{"formula": "BiMn2SbO6", "sg": "Cmcm", "xc": "r²SCAN", "maximum local spin moment [μB]": 4.480}
{"formula": "ZrPtS4", "sg": "P2/m", "case": "+1% uniaxial strain parallel to [001]", "xc": "LDA (VWN)", "calculated band gap [eV]": 0.48}
{"formula": "TiNbC2", "sg": "P63mc", "xc": "PET-OMat-S (machine-learned potential)", "lowest optical-branch frequency at the BZ center (negative for an imaginary mode) [cm^-1]": 111.3}
{"formula": "aluminium sulfide", "sg": "Cc", "case": "under biaxial strain of -4.5% in the (001) plane", "xc": "GGA-PBEsol", "remark": "doubtful", "direction-averaged hole mass m_h (harmonic mean) [m_e]": 0.942}
{"formula": "Ho2Co2Si", "sg": "Fdd2", "xc": "GGA-PBE", "V/N [Å3/atom]": 17.6}
{"formula": "PtSi", "sg": "P4/nmm", "xc": "GGA-PBEsol", "DOS within ~0.2 eV of E_F [states/eV per atom]": 0.127, "arithmetic mean of the Voigt and Reuss shear moduli [GPa]": 84.65, "Young's modulus E in the Hill approximation [GPa]": 223.0, "polycrystalline Poisson's ratio ν (Hill average)": 0.317, "polycrystalline longitudinal sound velocity [km s⁻¹]": 4.942, "transverse acoustic velocity v_T in polycrystalline form [km s⁻¹]": 2.558}
{"formula": "platinum monogermanide", "sg": "F-43m", "xc": "revPBE", "V/N [Å3/atom]": 22.7, "lab value": "PtGe (Pnma): volume 16.08 Å³/atom (diffraction)"}
{"formula": "L12 Pt3Al", "case": "under biaxial strain of +1.6% in the (001) plane", "xc": "r²SCAN", "V/N [Å3/atom]": 14.9}
{"formula": "Ru5Si3", "sg": "Pbam", "case": "+1.2% uniaxial strain along [001]", "xc": "LDA", "V/N [Å3/atom]": 12.6}
{"formula": "Ni2AsBr", "sg": "P-4m2", "case": "uniaxial [100] strain of +3.6%, laterally clamped", "xc": "AM05+U", "ΔE vs. the undeformed cell [meV/atom]": 7.060, "σ_uniaxial (tensile > 0) [GPa]": 3.600}
{"formula": "WMoC2", "sg": "P63/mmc", "case": "under biaxial strain of +0.75% in the (0001) plane", "xc": "LDA", "DOS within ~0.2 eV of E_F [states/eV per atom]": 0.302}
{"formula": "ScGaBN3", "sg": "Cm", "xc": "MACE-MPA-0 (machine-learned potential)", "V/N [Å3/atom]": 10.3}
{"formula": "ScInN2", "sg": "Cm", "xc": "PET-OMat-S (machine-learned potential)", "remark": "without LO-TO splitting", "top zone-centre optical mode [cm^-1]": 583}
{"formula": "ScY", "sg": "R-3m", "xc": "GGA-PBE", "remark": "doubtful", "DOS within ~0.2 eV of E_F [states/eV per atom]": 1.736}
{"formula": "MnFePtNi", "sg": "P4mm", "xc": "GGA-PBEsol", "elastic constant C13 [GPa]": 164.3, "elastic constant C33 [GPa]": 285.2, "elastic constant C44 [GPa]": 117.6, "polycrystalline Poisson's ratio ν (Hill average)": 0.299, "polycrystalline longitudinal sound velocity [km s⁻¹]": 5.149, "transverse acoustic velocity v_T in polycrystalline form [km s⁻¹]": 2.758}
{"formula": "NbMo3As4", "sg": "Pm", "case": "under biaxial strain of -1% in the (001) plane", "xc": "GGA-PBEsol", "a [Å]": 5.927, "b-axis lattice constant [Å]": 3.344, "c [Å]": 6.495, "theoretical density [g cm⁻³]": 8.778, "mean NN distance [Å]": 2.524, "minimum first-shell coordination distance d_min of As [Å]": 2.494}